DFT results

MgZnO2 [P3m1], (11-20) surface, 4.9 Å film | HSE06@PBE | valence band maximum below the vacuum level: 7.14 eV
BaSrTi₂O₆ [I4mm, No. 107] | HSE06 hybrid DFT | computed largest spacing between adjacent energy levels near the Fermi level: 3.297 eV | computed energy gap between occupied and unoccupied states: 3.297 eV [experiment: Ba0.5Sr0.5TiO3 (alloy, Pm-3m): optical gap 3.05 eV (film, spin-coated at 5500 rpm on Si, annealed at 850 C, Tauc plot from reflectance)]
NbMoRu₂ [P4/mmm, No. 123], manganese on the niobium site (Mn_Nb), on 1 of 8 sublattice sites | PET-OMat-S (machine-learned potential) | energy of substitution: -0.18 eV
Nb5S8 [C2/m] | PBE+D3(BJ) | N(E) within ~0.4 eV of EF: 0.416 states/eV per atom
MgAg [P4/mmm, No. 123], platinum on the silver site (Pt_Ag), 1-in-16 doping, with +1.5% equibiaxial strain parallel to (001) | DFT (PBE) | N(E) within ~0.4 eV of EF: 0.320 states/eV per atom
RhPt [P4/mmm, No. 123], (101) surface plane, 6.8 Å thick film | DFT (PBE) | nearest-neighbor distance averaged over all atoms: 2.719 Å | separation of the film's two opposite outermost atomic planes: 4.507 Å | minimum interatomic distance: 2.702 Å
Ta₂VC₃ [C2/m, No. 12], molybdenum on the tantalum site (Mo_Ta), on 1 of 10 sublattice sites | DFT (PBEsol) | lattice parameter along the a axis: 5.326 Å | lattice parameter b: 9.203 Å | cell length c: 3.077 Å | mean dopant–neighbour distance over the 6 closest atoms: 2.190 Å | relative change in mean atomic volume: -0.447 %
Mg₂CdHgTe₄ [Cm, No. 8], (010) surface plane, 11.7 Å thick film | DFT (PBE) | nearest-neighbor distance averaged over all atoms: 2.798 Å | separation of the film's two opposite outermost atomic planes: 9.830 Å | minimum interatomic distance: 2.749 Å
YAlSi [Cmcm, No. 63], neutral aluminum-on-yttrium antisite defect (Al_Y), 36-site supercell | DFT (PBE) | N(E) within ~0.4 eV of EF: 0.350 states/eV per atom
Mg₂SSe [R3m, No. 160], cadmium on the magnesium site (Cd_Mg) (next to 3 S and 1 Se), on 1 of 14 sublattice sites | DFT (PBEsol) | energy of substitution: 1.48 eV
PaN [Fm-3m, No. 225], neutral nitrogen monovacancy (V_N), supercell size: 32 atoms, chemical potential limit: Pa-rich | DFT (PBEsol) | energy of formation: 1.13 eV
SrBi3, (111) film, about 12 Å thick, with P for the outermost Bi | DFT (PBEsol) | nearest-neighbor distance averaged over all atoms: 2.908 Å | thickness between the outermost atoms: 8.449 Å | distance from a substituted site to the nearest host atom in the film: 3.052 Å
BiSbO4 [Cmmm] | DFT (PBE) (remark: doubtful) | ε∞ (isotropic average): 6.430 | long-wavelength index of refraction (isotropic average): 2.536
TiSi2-type TiGe₂, (100) surface plane, 5.0 Å thick film | r2SCAN meta-GGA | vacuum work function: 4.00 eV
Mg₂Zn₃S₅ [Cm, No. 8], neutral sulfur monovacancy (V_S) (site 1 of 5), 30-atom cell, chemical potentials of the pure elements | MACE-MPA-0 (machine-learned potential) | energy of formation: 3.90 eV
Ge4Si3C [Cm] | SCAN | N(E) within ~0.2 eV of EF: 0.116 states/eV per atom
Ta₃CN₂ [Cm, No. 8], phosphorus on the nitrogen site (P_N) (site 1 of 2), on 1 of 12 sublattice sites | DFT (PBEsol) | lattice parameter along the a axis: 7.742 Å | lattice parameter b: 2.984 Å | cell length c: 5.916 Å | mean dopant–neighbour distance over the 6 closest atoms: 2.356 Å | relative change in mean atomic volume: 2.700 %
In, thin (001)-oriented layer, t ≈ 7 Å, outermost In atoms replaced with Sn | DFT (PBEsol) (remark: doubtful) | vacuum work function: 3.91 eV
SiC [Imm2, No. 44] | DFT (PBE) | N(E) within ~0.4 eV of EF: 0.199 states/eV per atom
alpha-V₂O₅ [Pmmn, No. 59], (010) surface plane, 5.8 Å thick film | SevenNet-0+D3(BJ) (machine-learned potential) | surface formation energy: 0.72 J/m^2
monoclinic HfO2 [P21/c], (010) surface, 10.4 Å film | PBE0@PBE | CBM depth below vacuum: 1.23 eV [experiment: HfO2 (phase not stated): electron affinity 2.5 eV]
SrCeO₃ [P3m1, No. 156] | HSE06 hybrid DFT | computed band gap Eg: 3.63 eV
PdPtS₂ [Pmm2, No. 25], antimony on the platinum site (Sb_Pt) (site 2 of 2), on 1 of 8 sublattice sites | DFT (PBEsol) | energy of substitution: 0.67 eV
MoNbTe₄ [P-6m2, No. 187], aluminum on the molybdenum site (Al_Mo), on 1 of 4 sublattice sites | rev-vdW-DF2 | energy of substitution: 2.05 eV
Ge₃Sn [P3m1, No. 156], gallium on the tin site (Ga_Sn), dopant: Ga, 25% | optB88-vdW | N(E) within ~0.4 eV of EF: 0.157 states/eV per atom
As4P3I3, sheet | DFT (PBEsol) (remark: doubtful) | valence band maximum below the vacuum level: 5.12 eV
YCI [C2/m] | r²SCAN+D3(BJ) | lattice parameter along the a axis: 7.239 Å | lattice parameter b: 3.885 Å | cell length c: 10.49 Å | volumetric mass density: 5.139 g cm⁻³ | nearest-neighbor distance averaged over all atoms: 2.249 Å | lattice parameter β (conventional cell): 93.81 degrees [experiment: a = 7.174, b = 3.866, c = 10.412 Å (diffraction structure determination, on the paper's own axes)]
B₂NP [R3m, No. 160], (11-20) surface plane, 4.3 Å thick film | r2SCAN meta-GGA | surface formation energy: 1.01 J/m^2
CsCl-type LiHg [Pm-3m], (110) surface, 4.6 Å film | r2SCAN meta-GGA | surface formation energy: 0.57 J/m^2
Cd₄SSe₃ [Cm, No. 8], (010) surface plane, 10.6 Å thick film | DFT (PBEsol) | computed band gap Eg: 1.46 eV
wurtzite CdO [P63mc], (11-20) surface, 5.5 Å film | DFT (PBEsol) | valence band maximum below the vacuum level: 5.85 eV
ZnTa3Ga [Cmmm] | PET-OMat-S (machine-learned potential) | compression modulus: 176 GPa